DFT results

Within HSEsol, BaLa (space group P-6m2) (on the lattice of BaSr) is found to have a calculated bandgap energy of 0.00 eV.

antimony trisulfide (Sb2S3) (space group P2_1/c, monoclinic) (under biaxial strain of +1.6% in the (010) plane) was studied in r²SCAN+D4, where its calculated bandgap energy equals 1.89 eV. As measured, unstrained Sb2S3 (orthorhombic stibnite, Pnma) has a band gap of 1.7 eV (single crystal, optical absorption).